Simulation summary

Er$_{4}$O$_{4}$S$_{3}$ [Amm2] was studied in DFT-HSE06 (remark: 4f levels left out), where its calculated band gap equals 3.0 eV.
C40 VSi$_{2}$ was studied in r2SCAN+rVV10, where its formation energy equals -0.5 eV/atom. As measured, it has a formation enthalpy of -112 kJ/mol (give or take 0.021, by high-temperature calorimetry).
kesterite Ag₂GeS₄Zn was studied in r2SCAN, of the electrons alone, at long wavelengths, where its birefringence equals 0.053 and its refractive index equals 2.545.
scheelite ZrGeO$_{4}$ was studied in Boltzmann equation in r2SCAN, where its share of the lattice thermal conductivity that is tunnelling between modes at 300 K by the Boltzmann equation in r2SCAN equals 2.93 %, its ratio of the best direction's lattice thermal conductivity to the worst's at 300 K by the Boltzmann equation in r2SCAN equals 1.59, its lattice thermal conductivity in its worst direction at 300 K by the Boltzmann equation in r2SCAN equals 9.52 W/(m K), its mean width of the phonons, as a share of their frequency, at 300 K by the Boltzmann equation in r2SCAN equals 1.10 % and its mean lattice thermal conductivity at 300 K by the Boltzmann equation in r2SCAN equals 13.27 W/(m K).
Within DFT-r2SCAN, Zr$_{3}$Tc$_{2}$Ga [P$\bar{3}$m1] is found to have a volume of 18 Å³/atom.
Within G₀W₀@r2SCAN, with spin-orbit coupling where it matters, at 300 K, Ga4SnSb2Se [I-4] (start: r²SCAN, carriers: electrons) is found to have a density-of-states mass of the electrons by G0W0 of 0.04 mₑ.
Within DFT-HSE06, Cl₅K₂Tb [No. 62] (remark: 4f levels left out) is found to have a calculated least direct gap of 6.42 eV.
ZnAlAsS [R3m] (carriers: holes) was studied in HSE06 with spin-orbit coupling where it matters, averaged at 300 K, over all directions, where its mean hole mass in HSE06 equals 0.45 mₑ.
Ti$_{4}$N [C2/m] was studied in DFT-r2SCAN, where its shear modulus equals 91 GPa and its Young's modulus equals 228 GPa.
Within DFT-r2SCAN, the (210) surface of TiV$_{3}$ [Fm$\bar{3}$m] is found to have a work function of 3.8 eV.
Within DFT-r2SCAN, Sc$_{2}$ZnSi$_{2}$ [C2/m] is found to have a resistivity at 300 K of a square wire 8 nm wide in r2SCAN, with any correction for spin-orbit coupling of 71.0 μΩ cm, a Drude lifetime of the electrons at 300 K in r2SCAN, with any correction for spin-orbit coupling of 12.2 fs, a phonon-limited resistivity at 77 K by Ziman's formula of 5.96 μΩ cm, a plasma energy in r2SCAN, with any correction for spin-orbit coupling of 2.67 eV, a rise of the phonon-limited resistivity with temperature at 300 K in r2SCAN, with any correction for spin-orbit coupling of 0.394 % per K and a ratio of the highest to the lowest resistivity by direction in r2SCAN, with any correction for spin-orbit coupling of 1.35.
RaLu2O4 [Cmcm] was studied in PBE0, where its calculated band gap equals 5.2 eV.
Within DFT-r2SCAN, Sn$_{2}$Te$_{5}$ [C2/m] is found to have a shear modulus of 8 GPa and a Young's modulus of 22 GPa.
Mg4TeS3 [R3m] was studied in r2SCAN+rVV10, where its density equals 2.67 g/cm³, its energy above competing phases equals 94 meV/atom and its cohesive energy equals 3.81 eV/atom.
The (10-3) surface of As16S17 [P2] was studied in r2SCAN+rVV10, where its surface energy equals 0.2 J/m2.
Within DFT-r2SCAN, ordered ZnSnSb$_{0.5}$P$_{1.5}$ [P222$_{1}$] is found to have a shear modulus of 38 GPa and a Young's modulus of 94 GPa.